Bi$_{2}$Ge$_{3}$O$_{9}$ [P6$_{3}$/m, hexagonal] by r2SCAN+D4 -> a-axis length 6.971 angstrom, c-axis length 9.833 angstrom; vs experiment: a = 7.006, c = 9.786 Å (diffraction)